DFT results

rhombohedral lanthanum aluminum oxide by HSE06@PBE -> computed electronic band gap 5.9 eV; vs expt.: band gap 5.6 eV (single crystal, optical measurement)
SrPbSn2O6 (I-42m), -1.5% uniaxial strain along [110], other dimensions held by SevenNet-0 (machine-learned potential) -> energy relative to the unstrained structure 2.315 meV/atom, tension-positive uniaxial stress -3.612 GPa
BaSr2Hf3O9 (P-3m1) by MACE-MPA-0 (machine-learned potential) -> softest optical mode frequency at q = 0 (negative if unstable) -111.6 cm^-1
trigonal ordered CdS0.5Te0.5 (P3m1, trigonal), (0001)-plane biaxial strain: +3%, cell clamped out of plane by LDA -> softest optical mode frequency at q = 0 (negative if unstable) 35.70 cm^-1
monoclinic ordered Zr0.25Hf0.75O2 (Cm, monoclinic) by PBE -> ΔH_f -3.5 eV per atom
hexagonal GaSeTeTl (P-6m2, hexagonal), uniaxial strain ∥ [1-100]: -2.25% by PET-OMat-S+D3(BJ) (machine-learned potential) -> mean atomic volume 29 A^3/atom
trigonal K2PSbSn2 (P3m1, trigonal) by PBE -> a 4.259 angstrom, lattice parameter c 13.02 angstrom, ρ 3.802 g/cm^3, average distance from each atom to its closest neighbor 3.013 angstrom
orthorhombic CN4Si2 (Aea2, orthorhombic), +1.2% biaxial strain parallel to (001) by GFN1-xTB (tight binding) -> energy relative to the unstrained structure 4.132 meV/atom, average in-plane stress (σ_xx + σ_yy)/2 (tensile > 0) 3.829 GPa
LaPd5 (P6/mmm), -3% biaxial strain in the (0001) plane by r²SCAN -> out-of-plane strain ε_⊥ for the (0001) orientation 2.437 %
InGaS2 (R3m) by LDA -> hole conductivity effective mass (directional harmonic mean) 0.259 m_e, Voigt–Reuss–Hill shear modulus 21.66 GPa, Young's modulus (Voigt–Reuss–Hill average) 54.51 GPa, elastic stiffness constant C11 97.16 GPa, elastic stiffness constant C12 30.24 GPa
hexagonal Ba6LiN2Na (P-6m2, hexagonal), +1% biaxial strain parallel to (0001) by RPBE -> mean atomic volume 42 A^3/atom
monoclinic AsGaInP (Cm, monoclinic) by PBEsol -> ρ 5.018 g/cm^3, average distance from each atom to its closest neighbor 2.439 angstrom, a 13.57 angstrom, lattice parameter b 4.075 angstrom, lattice parameter c 7.062 angstrom, conventional-cell β 99.98 °
trigonal As2Ge2Te5 (P-3m1, trigonal), P-3m1 ordering, 43% unlike pairs by rVV10 -> D(E) averaged from about 0.4 eV below to about 0.4 eV above E_F 0.168 states/eV per atom, energy relative to the P-3m1 ordering with 29% unlike pairs -0.795 meV/atom
tetragonal Mg5Se6Zn (P4/mmm, tetragonal) by PBE+U+D3(BJ) -> elastic stiffness constant C13 35.28 GPa, elastic stiffness constant C33 135.4 GPa, elastic stiffness constant C44 44.51 GPa
lead(II) telluride, atomically thin sheet by PBEsol -> computed minimum direct energy gap 1.031 eV
spinel disodium tungstate, uniaxial strain ∥ [111]: -4.5% by LDA -> hole conductivity effective mass (directional harmonic mean) 3.863 m_e